{"formula": "GeH2O4Sr", "sg": "#122", "xc": "PBEsol", "CBM effective mass [m₀]": 0.42}
{"formula": "BiSb3Se2Te4", "sg": "#6", "xc": "PBE+D3(BJ)", "volume [Å³ per atom]": 30}
{"formula": "MnZnS2", "sg": "Cm", "case": "+1% biaxial strain in the (010) plane", "xc": "PBEsol", "volume [Å³ per atom]": 20}
{"formula": "hafnium zirconium vanadium oxide (Hf2ZrVO8)", "sg": "#65", "xc": "WC", "electronic density of states near the Fermi level (within about 0.4 eV) [states/eV per atom]": 0.292, "spin polarisation near the Fermi level [%]": 97.72, "maximum local spin moment [Bohr magnetons]": 0.961}
{"formula": "ordered Sn0.5Si0.125Ge0.375", "sg": "#156", "case": "+3% biaxial strain in the (0001) plane", "xc": "PBEsol", "volume [Å³ per atom]": 29}
{"formula": "Ge5Si5Sn2", "sg": "#156", "xc": "PBEsol", "volume [Å³ per atom]": 23}
{"formula": "Ba2CdB6O12", "sg": "R-3", "case": "+1.5% shear strain between [1-100] and [0001]", "xc": "PBE", "CBM effective mass [m₀]": 0.58}
{"formula": "ZrGeSi4N8", "sg": "Pm", "case": "-3.6% biaxial strain in the (001) plane", "xc": "PBE", "remark": "doubtful", "hole effective mass (harmonic mean over directions) [m₀]": 1.296}
{"formula": "strontium hafnium ruthenium oxide (Sr2HfRuO6)", "sg": "#12", "case": "+0.5% biaxial strain in the (100) plane", "xc": "PBEsol", "longest center-to-vertex distance in the O coordination polyhedron [angstrom]": 2.054, "out-of-plane strain normal to (100) [%]": -0.248}
{"formula": "O6PbSrTiZr", "sg": "#25", "xc": "HSE03", "calculated band gap [eV]": 3.4}
{"formula": "TiWO5", "sg": "Pm", "case": "+2% biaxial strain in the (001) plane", "xc": "r²SCANh", "calculated band gap [eV]": 2.4}
{"formula": "rock salt indium(III) arsenide", "sg": "#225", "xc": "r2SCAN", "C44 [GPa]": 21.72, "ν_H": 0.305, "longitudinal sound velocity v_l (polycrystalline) [km/s]": 4.115, "polycrystalline shear wave velocity [km/s]": 2.180, "θ_D from the mean sound velocity [K]": 255.2, "measured": "InAs (F-43m): Poisson's ratio 0.282 (isotropic average of measured elastic constants), longitudinal speed of sound 4.35 km/s, transverse speed of sound 2.35 km/s; InAs (sphalerite, F-43m): Debye temperature 249 K"}